CdLi$_2$S$_2$Se$_2$Si (No. 9) | DFT (PBEsol) | hole effective mass (harmonic mean over directions): 0.826 m₀ | median of the optical transition energies: 5.873 eV | energy difference ΔE with respect to the Fmm2 ordered configuration: -1.785 meV atom⁻¹
Bi$_2$Li$_3$Sc (No. 164) | r2SCAN meta-GGA | atomic volume: 21.0 A^3/atom
Al$_3$As$_4$In (No. 42) | DFT-LDA (remark: doubtful: it includes the strain energy of another functional's geometry) | energy difference ΔE with respect to the Pmm2 ordered configuration: -3.828 meV atom⁻¹
Al$_3$Ge$_2$La$_3$Ni (No. 189) | PBEsol+DMFT | largest screened d-shell local moment in the paramagnetic phase: 0.104 μ_B | largest instantaneous d-electron local moment: 1.023 μ_B | quasi-particle mass in units of the bare band mass: 1.091
IrTa (No. 221) | DFT-LDA (remark: doubtful: the cell is unstable against strain in DFT) | C$_{11}$: 113.5 GPa | C$_{12}$: 382.4 GPa | C$_{44}$: 70.64 GPa
Ge$_3$Sn$_4$ (No. 164) | PET-OMat-S (machine-learned potential) | atomic volume: 25.8 A^3/atom
BaMgAg2V2O8 (P-3), -1.6% uniaxial strain along [0001] | DFT (PBEsol) | strain energy per atom: 1.166 meV atom⁻¹ | longitudinal stress in uniaxial tension (+) or compression (−): -1.458 GPa
NaBeSb (P4/nmm), on the lattice of NaBeAs | r2SCAN meta-GGA | calculated energy band gap: 0.69 eV
HfMo$_3$Se$_2$Te$_6$ (No. 156) | r2SCAN+rVV10 | atomic volume: 25.5 A^3/atom
CuNbRu (No. 107) | AM05 | density of states N(E) averaged over approximately E$_F$ ± 0.2 eV: 0.738 states/eV per atom | Fermi velocity averaged over the Fermi surface: 2.050 10⁵ m/s
GaNiO$_6$Sc$_2$ (No. 146) | v2-sregTM | density of states N(E) averaged over approximately E$_F$ ± 0.2 eV: 0.317 states/eV per atom | spin polarisation near the Fermi level: 100 % | largest single-site spin moment (m$_{max}$): 0.899 μ_B
Ge$_3$Ir$_2$RhSc$_3$ (No. 38) | AM05 (remark: doubtful: it includes the strain energy of another functional's geometry) | ΔE$_f$: -0.98 eV atom⁻¹
Ag$_3$NiRh$_2$ (No. 12) | r2SCAN meta-GGA (remark: doubtful) | density of states N(E) averaged over approximately E$_F$ ± 0.2 eV: 0.845 states/eV per atom
Ca4PdS6 (R-3c) | SevenNet-l3i5+D3(BJ) (machine-learned potential) | atomic volume: 20.6 A^3/atom
CNSi$_2$Zr$_4$ (No. 164), on the lattice of Ti4Si2CN | DFT (PBEsol) | K$_0$: 390 GPa
Se$_2$Sn (No. 227) | SevenNet-l3i5 (machine-learned potential) | ΔE$_f$: -0.34 eV atom⁻¹ [experiment: Se2Sn (P-3m1): formation enthalpy -124.7 kJ/mol (298 K)]
Mg4HfGeO8 (C2/m) | SevenNet-l3i5 (machine-learned potential) (remark: without LO-TO splitting) | maximum zone-center phonon frequency (no LO-TO splitting): 691 cm-1
C$_7$H$_{11}$NO$_4$ (No. 4), at 2 GPa | HSE06+D3(BJ) | calculated minimum vertical band gap: 6.292 eV | hole effective mass (harmonic mean over directions): 3.361 m₀
RhSn$_2$ (No. 225) | HSE06 hybrid DFT | density of states N(E) averaged over approximately E$_F$ ± 0.2 eV: 0.296 states/eV per atom | Fermi velocity averaged over the Fermi surface: 10.88 10⁵ m/s
La3NbO7 (Pnma), +2.4% biaxial strain in the (100) plane | PET-OMat-S (machine-learned potential) | atomic volume: 16.0 A^3/atom [experiment: unstrained La3NbO7 (Pnma): volume 14.94 Å³/atom (diffraction)]
2H-YCuO2 (P63/mmc), -4.5% biaxial strain in the (0001) plane | HSE06 hybrid DFT | calculated minimum vertical band gap: 4.089 eV | median of the optical transition energies: 9.203 eV | strain energy per atom: 44.76 meV atom⁻¹ | ⟨σ$_∥$⟩ (tension positive): -10.69 GPa
Al$_5$As$_3$PSb (No. 21), C2 order with 40% unlike pairs | GFN1-xTB (tight binding) (remark: doubtful: a label or description may not fit the structure that was computed) | relative energy vs. the Imm2 ordering with 20% heteroatomic pairs: -1.791 meV atom⁻¹
Am2O2BrCl (P4mm), +1% biaxial strain in the (100) plane | DFT (PBEsol) | c lattice constant: 7.153 Å | mass per unit volume: 9.493 g/cc | average nearest-neighbor distance: 2.562 Å | distance from bromine to the closest atom in its first coordination shell: 3.177 Å | distance from bromine to the furthest atom in its first coordination sphere: 3.417 Å | strain component in the direction normal to (100): -0.726 %
MoCu5 (P-62m), on the lattice of MoPd5 | SevenNet-l3i5 (machine-learned potential) | G$_H$: 11.93 GPa | aggregate Young's modulus Y (VRH): 33.20 GPa | C$_{11}$: 84.00 GPa | C$_{12}$: 53.12 GPa | C$_{13}$: 29.09 GPa | C$_{33}$: 73.61 GPa